Computed values

r²SCAN predicts that Ir<sub>4</sub>Ni<sub>5</sub>Pt (Amm2) has a net moment of 0.23 μB per atom.
PBEsol+DMFT gives Mg7MnO8 (P4/mmm) a computed band gap of 3.73 eV.
GGA-PBEsol gives Ag3TiF7 (R3m) an onset of strong absorption (10 per μm) of 2.497 eV, a reflectance at 589 nm of 14.86 %, a refractive index at 589 nm of 2.230, an extinction coefficient at 589 nm of 0.211, a refractive index at 193 nm of 1.872 and an extinction coefficient at 193 nm of 0.617.
r²SCAN gives HfVO<sub>4</sub> (P4/nmm) an energy of formation of -3.05 eV per atom.
GAM predicts that TaMoCo<sub>6</sub> (I4mm) has an energy of formation of 0.16 eV per atom.
r²SCAN+D3(BJ) gives AgPSe (Pnma) (remark: doubtful: it includes the strain energy of another functional's geometry) an energy of formation of -0.06 eV per atom.
r²SCAN gives Sb (Pm-3m) a volume of 29.6 Å³ per atom. Experiment gives it a volume of 31.55 Å³/atom (diffraction).
PBEsol+SOC predicts that Ba<sub>2</sub>NiO<sub>4</sub> (Fd-3m) (remark: doubtful) has a largest spin moment on one atom of 0.000 μB.
GGA-PBEsol predicts that Mn<sub>3</sub>CdGe<sub>2</sub> (P6/mmm) has a density of states within about 0.2 eV of the Fermi level of 0.678 states/eV per atom, a spin polarisation near the Fermi level of -38.31 %, a largest spin moment on one atom of 2.341 μB, a magnetocrystalline anisotropy (positive for an easy axis) of -0.021 meV/atom, a magnetocrystalline anisotropy per volume (positive for an easy axis) of -0.215 MJ/m³ and an orbital moment of the most magnetic element of 0.014 μB.
optB88-vdW gives In<sub>3</sub>AlN<sub>3</sub>Sb (Pm) a density of states within about 0.2 eV of the Fermi level of 0.189 states/eV per atom.
rVV10 gives RuNi<sub>3</sub>Al<sub>4</sub> (P4/mmm) a density of states within about 0.2 eV of the Fermi level of 0.374 states/eV per atom.
LDA gives Ag3CuRu2 (Amm2) (-1.5% biaxial strain in the (001) plane) a net moment of 0.00 μB per atom.
evGW@r²SCAN gives Y<sub>4</sub>C<sub>3</sub> (I-43d) (under an applied pressure of 3 GPa) a computed band gap of 0.79 eV.
HSE12s predicts that MgZr3Ir2NiIn2 (Amm2) has a volume of 18.1 Å³ per atom.
r²SCAN+rVV10 gives Si2H7NS (Cc) (+1.5% biaxial strain in the (001) plane) a longest distance from N to its first shell of neighbours of 1.047 Å and a strain normal to the (001) plane of -0.405 %.
HSE12s predicts that W<sub>2</sub>TiMoS<sub>8</sub> (P3m1) (remark: doubtful: the gap is so narrow that the bands may be crossed or inverted) has a computed smallest direct gap of 1.629 eV.
HSE06 gives Co4Sb4SeS3 (R3) a mean electron mass of 2.51 electron masses.
HSE06 gives MgGe<sub>2</sub> (P6/mmm) (remark: doubtful: it relaxed to a cell whose proportions differ from the given one's by over 8%) an energy of formation of 0.12 eV per atom.
PET-OMat-S (machine-learned potential) predicts that HfZr<sub>3</sub>P<sub>4</sub> (P-6m2) (P-6m2 ordering, 20% unlike pairs) has an energy of formation of -1.39 eV per atom.
optB88-vdW gives AgAl2S4 (P-42m) (+1.5% biaxial strain in the (001) plane) a volume of 22.7 Å³ per atom.
r²SCAN+D3(BJ) predicts that SnSc6Te10 (R-3m) (+3% biaxial strain in the (0001) plane) has a computed band gap of 0.47 eV.
GGA-PBEsol gives TaRu (Cmcm) a computed band gap of 0.00 eV.
r²SCAN predicts that MgIr<sub>2</sub>CoC (P4/mmm) has a net moment of 0.33 μB per atom.
HSE06+D3 predicts that arsenic(III) sulfide (As<sub>2</sub>S<sub>3</sub>) (P-1) (uniaxially strained by +1.5% along [010]) has a computed band gap of 2.86 eV. Measurements on unstrained As2S3 (amorphous) find an optical gap of 2.32 eV (300 K, liquid quenched).
r²SCAN+D3(BJ) gives LuHI<sub>2</sub> (P6<sub>3</sub>/mmc) (uniaxially strained by +0.8% along [11-20]) a volume of 25.6 Å³ per atom.
r²SCAN+rVV10 predicts that MgHgZn<sub>2</sub>S<sub>3</sub>Se (Cm) has a mean electron mass of 0.16 electron masses.
GGA-PBEsol gives Sn4CGe3 (P3m1) a bulk modulus of 59 GPa.
r²SCAN predicts that Ag<sub>2</sub>HfSO<sub>6</sub> (Fm-3m) has a mean electron mass of 0.33 electron masses.
r²SCAN gives HfGeSn2Se8 (P-1) (on the lattice of HfZrSn2Se8) (remark: doubtful: the average over energy may be far from the value at the Fermi level itself, and can even change the other way) a density of states within about 0.4 eV of the Fermi level of 0.358 states/eV per atom.
HSE06 predicts that carbon diselenide (CSe<sub>2</sub>) (Pa-3) (under an applied pressure of 2 GPa) has a mean electron mass of 1.33 electron masses.
BLYP predicts that Sr2CdBi2 (Cmc21) (remark: doubtful: it includes the strain energy of another functional's geometry) has an energy of formation of -0.76 eV per atom.
r²SCAN gives Sr<sub>3</sub>Hg<sub>2</sub>P<sub>4</sub> (C2/m) (+2% biaxial strain parallel to (010)) a longest distance from P to its first shell of neighbours of 3.218 Å and a strain normal to the (010) plane of -1.177 %.